Calculated properties

At the PET-OMat-S (machine-learned potential) level, ZrMoN₂ (#156) shows an atomic volume of 11.3 Å3/atom. According to r2SCAN meta-GGA, SrCaTa2O6 (Imm2) has a formation energy of -3.11 eV per atom. At the SevenNet-l3i5 (machine-learned potential) level, Cu4BiAs3S4 (Pm) (-0.8% biaxial strain in the (001) plane) shows a strain energy Es of 0.667 meV/atom and a mean in-plane normal stress in the tension-positive convention of -0.639 GPa. According to AM05, TiNiSb (#216) has an atomic volume of 16.9 Å3/atom. In the lab, TiNiSb (F-43m) shows a volume of 16.92 Å³/atom (diffraction). According to MACE-MPA-0 (machine-learned potential), CaFe₂Te₄ (#74) (remark: doubtful: it relaxed to a cell whose proportions differ from the given one's by over 8%) has a bulk modulus B of 39 GPa. At the HSE03 level, CuV₂Se₄ (#227) (lattice parameters set to CuCr₂Se₄ values) shows a largest local spin magnetic moment μ_spin of 1.583 Bohr magnetons. At the DFT-LDA level, Zr₂AgC (#194) (-1% (0001) biaxial strain) shows a N(E) within ~0.2 eV of EF of 0.759 states/eV per atom. According to SevenNet-l3i5 (machine-learned potential), LiAgCl₂ (#166) (under uniaxial strain of +1.6% in the [11̄00] direction, other dimensions fixed) has a lowest optical phonon frequency at Γ (imaginary shown as negative) of 59.35 cm⁻¹. At the DFT (PBE) level, zincblende gallium phosphide shows an atomic volume of 20.8 Å3/atom. In experiments on GaP (F-43m), the volume is 20.24 Å³/atom (diffraction). According to DFT (PBEsol), Au2Pb (Fd-3m) (-2% biaxial strain in the (001) plane) has a mean in-plane normal stress in the tension-positive convention of -2.189 GPa. According to DFT (PBE), Pb₂SSe (#47) has a length of lattice vector a of 4.315 angstrom, a unit-cell edge length b of 8.636 angstrom, a c of 12.26 angstrom, a density ρ of 7.643 g/cm^3, an average nearest-neighbor distance of 3.025 angstrom and a minimum distance from Pb to any other atom of 3.002 angstrom. At the DFT-LDA level, Ti₂AgCu (#99) shows a formation energy of -0.11 eV per atom. According to PET-OMat-S (machine-learned potential), Ti₉Nb (#187) (10 GPa) has an atomic volume of 16.2 Å3/atom. According to DFT (PBE), Ti2TaWAl8 (Imm2) has a calculated E_gap of 0.00 eV. According to DFT-LDA, Ta2O3Se (P3m1) has a formation energy of -2.08 eV per atom. According to rVV10, ZnCd₃O₄ (#107) has a N(E) within ~0.2 eV of EF of 0.111 states/eV per atom.